Calculated properties

GaCsS2-mC16 by PBE+D3(BJ) (remark: doubtful: it includes the strain energy of another functional's geometry) => heat of formation -1.14 eV/atom
ordered Zr0.5Hf0.5N (P4/mmm, tetragonal) by revPBE (remark: doubtful: it includes the strain energy of another functional's geometry) => heat of formation -1.59 eV/atom
Cd4CsP3 (R-3m, rhombohedral) by r2SCAN+D3(BJ)-ATM => heat of formation -0.29 eV/atom
wurtzite AlN by PBE+D4 (remark: doubtful: it includes the strain energy of another functional's geometry) => heat of formation -1.56 eV/atom [measured: formation enthalpy = -318 kJ/mol, or -1.648 eV/atom (298.15 K)]
CrNaS2 (P-3m1, trigonal) by LDA (remark: doubtful: it includes the strain energy of another functional's geometry) => heat of formation -1.08 eV/atom
Cs4As3Cl3 (Cm, monoclinic) by GGA-PBEsol => heat of formation -1.08 eV/atom
rhombohedral AlLaO3 by LDA => heat of formation -3.79 eV/atom [measured: formation enthalpy = -1801.6 kJ/mol (perovskite, 298 K)]
TiCd (P4/nmm) by GGA-PBEsol => heat of formation -0.09 eV/atom
Li2H4O2BrCl (P21/m, monoclinic) by SevenNet-0 (machine-learned potential) => heat of formation -1.37 eV/atom
rock-salt BaS by GGA-PBE => heat of formation -2.12 eV/atom [measured: formation enthalpy = -110 kcal/mol (298 K)]
BaSb2O6 (P-31m, trigonal) by GGA-PBE => heat of formation -1.86 eV/atom
MoGeSi (I4mm, tetragonal) by r²SCAN => heat of formation -0.26 eV/atom
ordered Sn0.5Si0.5C (P3m1, trigonal) by PBE+D3(BJ) (remark: doubtful: it includes the strain energy of another functional's geometry) => heat of formation 0.43 eV/atom
Pt2Si (P-62m, hexagonal) by LDA (remark: doubtful: it includes the strain energy of another functional's geometry) => heat of formation -0.65 eV/atom [measured: Pt2Si (I4/mmm): formation enthalpy = -190 kJ/mol (298.15 K, calorimetry)]
ordered Sn0.5Ge0.5Te0.75Se0.25, 2D form by r²SCAN (remark: doubtful: it includes the strain energy of another functional's geometry) => heat of formation -0.07 eV/atom
MoTaSe4, 2D form by PBEsol+SOC (remark: doubtful: it includes the strain energy of another functional's geometry) => heat of formation -0.73 eV/atom
Lu2Fe3NiB4C2 (C222) by LDA => heat of formation -0.45 eV/atom
orthorhombic NiTiSi (Pnma, orthorhombic) by GGA-PBEsol => heat of formation -0.91 eV/atom
SnTi2ZrS8 (Pm, monoclinic), 2D form, layer count 1 by PBE+D3(BJ) => heat of formation -1.14 eV/atom
InBi2SbTe6 (Pm, monoclinic) by PBE+D3 => heat of formation -0.24 eV/atom
ordered In0.8Ga0.2Sb0.2As0.8 (Imm2, orthorhombic) by LDA => heat of formation -0.20 eV/atom
Bi2ZnAlCu12 (P-6m2, hexagonal) by AM05 (remark: doubtful: it includes the strain energy of another functional's geometry) => heat of formation 0.09 eV/atom
NiCoAs2 (Pmma, orthorhombic) by LAK (remark: doubtful: it includes the strain energy of another functional's geometry) => heat of formation -0.06 eV/atom
FeCl2 (R-3m, rhombohedral), 2D form, layer count 1 by MACE-MPA-0 (machine-learned potential) (remark: doubtful: it includes the strain energy of another functional's geometry) => heat of formation -0.82 eV/atom